monoclinic ZnZrTe3 (#12)
functional: r²SCAN+rVV10
atomic volume: 30.6 Å^3/atom

orthorhombic lutetium nickelate
functional: r²SCAN+U
atomic volume: 10.3 Å^3/atom
measured: LuNiO3 (P21/c): volume = 10.31 Å³/atom (diffraction)

anatase titanium dioxide (#141), no spin
functional: r²SCAN+U+rVV10
atomic volume: 11.4 Å^3/atom
measured: TiO2 (I41/amd): volume = 11.37 Å³/atom (298 K, diffraction)

YNiNbO5 (C2/c)
functional: r²SCAN+U
atomic volume: 11.6 Å^3/atom

monoclinic Ag2HfSiO5 (#14)
functional: DFT-r2SCAN
atomic volume: 13.5 Å^3/atom

SrCoPd (P21/m)
functional: DFT-r2SCAN
atomic volume: 22.3 Å^3/atom

triclinic Ba3YWAs5 (#2)
functional: DFT-HSE06
atomic volume: 31.2 Å^3/atom

monoclinic V3AlBi (#6)
functional: r²SCAN+rVV10
atomic volume: 17.7 Å^3/atom

trigonal TaO2F (tantalum dioxyfluoride) (#152)
functional: DFT-r2SCAN
atomic volume: 15.0 Å^3/atom

orthorhombic Ti2PN (#55)
functional: r²SCAN+rVV10
atomic volume: 12.6 Å^3/atom

orthorhombic Mn2IrAl (#62)
functional: DFT-r2SCAN
atomic volume: 14.0 Å^3/atom

monoclinic K3Mg2Mn4Zn6P9 (#12)
functional: DFT-r2SCAN
atomic volume: 20.6 Å^3/atom

monoclinic Zn3O2S (#4)
functional: r²SCAN+rVV10
atomic volume: 14.3 Å^3/atom

tetragonal GeSiO4 (#113)
functional: DFT-r2SCAN
atomic volume: 8.5 Å^3/atom

tetragonal Ru3Si (#139)
functional: DFT-r2SCAN
atomic volume: 13.2 Å^3/atom

cubic Mn2Al (#227)
functional: DFT-PBEsol
atomic volume: 11.8 Å^3/atom

trigonal MoMnSb2 (#156)
functional: r²SCAN+rVV10
atomic volume: 22.6 Å^3/atom

tetragonal Ba4MnFeTa2O12 (#131)
functional: DFT-r2SCAN
atomic volume: 13.4 Å^3/atom

rhombohedral Cr2S3 (R-3)
functional: DFT-r2SCAN
atomic volume: 17.2 Å^3/atom

tetragonal RhAu2Al6 (#139)
functional: DFT-r2SCAN
atomic volume: 17.6 Å^3/atom

orthorhombic SrYPd2Bi3 (#63)
functional: DFT-r2SCAN
atomic volume: 28.1 Å^3/atom

tetragonal Ta2MoC2 (#123)
functional: DFT-r2SCAN
atomic volume: 12.1 Å^3/atom

SmFeCo3B (P6/mmm)
functional: DFT-r2SCAN
atomic volume: 12.8 Å^3/atom

monoclinic BiSi2O4 (#5)
functional: r²SCAN+rVV10
atomic volume: 17.3 Å^3/atom